Calculated properties

- orthorhombic Nb4AlC2 (space group Cmcm, No. 63), O as a dilute alloying solute: DFT (r2SCAN) heat of solution of oxygen on the carbon sublattice -3.17 eV, solution energy of O on the C site at saturation 1.92 eV, O_C defect relaxation volume ΔV_rel -0.9 Å³
- rhombohedral TaSe (space group R-3m, No. 166): r²SCAN+rVV10 bulk modulus B 59 GPa
- tetragonal TiVCu (space group P4/nmm, No. 129), (001) surface: DFT (r2SCAN) hydrogen adsorption energy calculated with the r²SCAN functional -0.93 eV, ΔE_OH* (r2SCAN) -1.951 eV, r²SCAN adsorption energy difference ΔE_H − ΔE_OH 1.02 eV
- tetragonal Na2Au (space group I4/mcm, No. 140), (001) surface, slab: large: RPBE (remark: relaxed again to a volume 10% larger than its try's) energy of chlorine adsorption with the revised Perdew–Burke–Ernzerhof (RPBE) functional -2.12 eV
- rhombohedral Sc4S (space group R-3m, No. 166): r²SCAN+rVV10 average volume per atom 22.6 A^3/atom
- Co(C5H3ON4)(N3)·H2O (space group P21/c): r²SCAN+rVV10 (remark: the magnetic order is undecided) largest site-resolved magnetic moment 2.53 μ_B, μ_0M_s 0.17 T, ferromagnetic stabilization energy relative to the lowest competing magnetic order -1 meV per magnetic atom
- AgSbP2Te6 (space group R-3): r²SCAN+rVV10 average volume per atom 30.6 A^3/atom
- C15 CaPt2: RPBE (remark: −0.57 eV on another face) energy of hydrogen adsorption with the revised Perdew–Burke–Ernzerhof (RPBE) functional -0.89 eV
- orthorhombic GdPdAl (space group Pnma, No. 62), (210) surface: DFT (r2SCAN) WF 3.57 eV
- trigonal Ra2Ba3Ta4O15 (space group P-3m1, No. 164): DFT (r2SCAN) crystallographic density D_x 8.60 g cm⁻³, cohesive energy 6.77 eV atom⁻¹
- trigonal Mg2VO3 (space group P-3m1, No. 164), (10-12) surface: DFT (r2SCAN) (remark: on (10−12), next to V) r2SCAN activation energy for NH3 dissociation from the gas phase 0.24 eV, dissociation barrier of adsorbed NH3 (r2SCAN) 1.10 eV, DFT-r2SCAN transition-state energy for bond cleavage in NH3 0.24 eV, dissociative chemisorption energy of NH3 with fragments on neighbouring sites at the r²SCAN level -1.00 eV
- orthorhombic LaMnSi2 (space group Cmcm, No. 63): DFT (r2SCAN) average volume per atom 19.6 A^3/atom [experiment: volume 18.86 Å³/atom (293 K, diffraction)]